Calculated properties

When a (112̄0)-oriented La₃Pd₂Ag surface in R3̄c (11.5 Å thin film) is calculated with r²SCAN+D3(BJ)-ATM, the theoretical band gap is 0.00 eV.
When the (100) surface of FrLiPo in P4/nmm (10.3 Å film) is calculated with hybrid DFT (HSE06), the theoretical band gap is 1.84 eV.
When a (101̄0)-oriented alpha-uranium trioxide surface in P3̄m1 (16.3 Å thin film) is calculated with hybrid DFT (HSE06), the theoretical band gap is 2.99 eV. Measurements on UO3 (P-3m1) find a band gap of 2.26 eV (film, UV-vis spectroscopy).
When Rb₃Na₂AuSb₂ in R3̄m is calculated with DFT (r2SCAN), the theoretical band gap is 1.20 eV.
When ScPdAuAg in I4̄m2 is calculated with r²SCAN+D3(BJ), the theoretical band gap is 0.00 eV.
We ran BLYP on a (101)-oriented Nb₃IrPt₂ surface in P4/mmm (8.2 Å thin film) and found that its theoretical band gap is 0.00 eV.
When a (112̄0)-oriented NiBiTe surface in P3m1 (16.0 Å thin film) is calculated with DFT-LDA, the theoretical band gap is 0.00 eV.
We ran hybrid DFT (HSE06) on a slab cut parallel to the (100) plane of SrMgAg (roughly 8 angstroms thick, using the ordered phase's crystallographic axes, outermost silver atoms replaced by platinum) and found that its theoretical band gap is 0.00 eV.
We ran HSE12 on Mg₃Ag₂Ga₉ in C2/m and found that its theoretical band gap is 0.00 eV.
We ran hybrid DFT (HSE06) on Ag₂GeS₃ in Cc and found that its theoretical band gap is 1.57 eV. In experiments on Ag2GeS3 (Cmc21), the band gap is 1.98 eV (optical absorption edge).
We ran revTPSS on MgHg₂S₃ in Imm2 and found that its theoretical band gap is 0.71 eV.
We ran hybrid DFT (HSE06) on the (0001) surface of Li₃As (lithium arsenide) in P6₃/mmc (3.9 Å thin film) and found that its theoretical band gap is 1.56 eV.
We ran hybrid DFT (HSE06) on Mg5Rh4Ga2 in P-1 and found that its theoretical band gap is 0.00 eV.
When the (100) surface of RbNa2SbO4 in I-42m (8.9 Å film) is calculated with HSE12s, the theoretical band gap is 4.46 eV.
When a (110)-oriented Co₂ZnAl₃ surface in P4/mmm (8.1 Å thin film) is calculated with HSEsol, the theoretical band gap is 0.00 eV.
We ran hybrid DFT (HSE06) on Sr₂NbO₄ in I4/mmm and found that its theoretical band gap is 0.00 eV.
We ran hybrid DFT (HSE06) on a (010)-oriented Ba₂HgO₂Br₂ surface in C2/m (4.2 Å thin film) and found that its theoretical band gap is 4.85 eV.
We ran r²SCAN-L on a slab cut parallel to the (112̄0) plane of NiSn (~14 Å thick) and found that its theoretical band gap is 0.00 eV.
We ran hybrid DFT (HSE06) on a (101)-oriented Ti₅In₄Al surface in P4/mmm (11.6 Å thin film) and found that its theoretical band gap is 0.00 eV.
When a (010)-oriented Sr₃NiAu surface in C2/m (8.2 Å thin film) is calculated with hybrid DFT (HSE06), the theoretical band gap is 0.00 eV.
We ran r²SCAN+SOC on a (101̄0)-oriented La₃Ir₂PtSn₃ surface in P6̄2m (13.0 Å thin film) and found that its theoretical band gap is 0.00 eV.
When Bi₂Sb₂STe₅ in P2/m is calculated with HSE06+D3(BJ), the theoretical band gap is 0.50 eV.
We ran PBEsol+SOC on a two-dimensional structure of Cu₂MoCl₆ in R3̄ (1 ML) and found that its theoretical band gap is 0.00 eV.
When Ni₃GaTe₂ in P6₃/mmc is calculated with r²SCAN+D3(BJ), the theoretical band gap is 0.00 eV.